Simulation summary

Within vdW-DF3-opt2, Pb2Cd(BO3)2 (space group P-3) is found to have an average volume per atom of 16 Å³/atom.
Al4HoPr (space group P6/mmm, #191) was studied in BEEF-vdW, where its average volume per atom equals 22 Å³/atom.
ClO3PbV (space group P21/c, #14) was studied in r2SCAN+rVV10, where its average volume per atom equals 15 Å³/atom.
Within r²SCAN, AcRuSn2 (space group Cmcm) is found to have an average volume per atom of 27 Å³/atom.
Within r²SCAN, KO4TiY (space group Pnma, #62) is found to have an average volume per atom of 16 Å³/atom.
Ca4N12P6Te (space group I-43m, #217) was studied in GGA-PBEsol, where its average volume per atom equals 15 Å³/atom.
PbCuTaS4 (space group I-4) was studied in r2SCAN+rVV10, where its average volume per atom equals 23 Å³/atom.
Within r2SCAN+rVV10, cesium calcium phosphate (CsCaPO4) (space group P63, #173) is found to have an average volume per atom of 19 Å³/atom.
Within r²SCAN, CLuMo2N2 (space group P63/mmc, #194) is found to have an average volume per atom of 11 Å³/atom.
Within r²SCAN, Al2Ge2KRb (space group P4mm, #99) is found to have an average volume per atom of 27 Å³/atom.
Within r2SCAN+rVV10, O5PaTeTh2 (space group P4/nmm, #129) is found to have an average volume per atom of 17 Å³/atom.
Within r2SCAN+rVV10, La2C2Cl (space group C2/m) is found to have an average volume per atom of 20 Å³/atom.
Within r2SCAN+rVV10, NiTi2Te4 (space group C2/m) is found to have an average volume per atom of 23 Å³/atom.
Within r²SCAN, Mg5Ni2Si4 (space group C2/m) is found to have an average volume per atom of 16 Å³/atom.
Within r²SCAN, F6Sr2Zn (space group Ccce, #68) is found to have an average volume per atom of 15 Å³/atom.
BaI5La (space group P21/m, #11) was studied in r2SCAN+rVV10, where its average volume per atom equals 44 Å³/atom.
Within optB86b-vdW, 4Hc-tantalum diselenide is found to have an average volume per atom of 22 Å³/atom. As measured, it has a volume of 21.75 Å³/atom (diffraction).
Cu2InNbSe4 (space group Ama2) was studied in r²SCAN, where its average volume per atom equals 26 Å³/atom.
Within r2SCAN+rVV10, ZnO (space group P42/mnm) is found to have an average volume per atom of 12 Å³/atom. Measurements on ZnO (P63mc) find a volume of 11.90 Å³/atom (293 K, diffraction).
AlK4NaO4 (space group I-4, #82) was studied in GGA-PBE, where its average volume per atom equals 18 Å³/atom.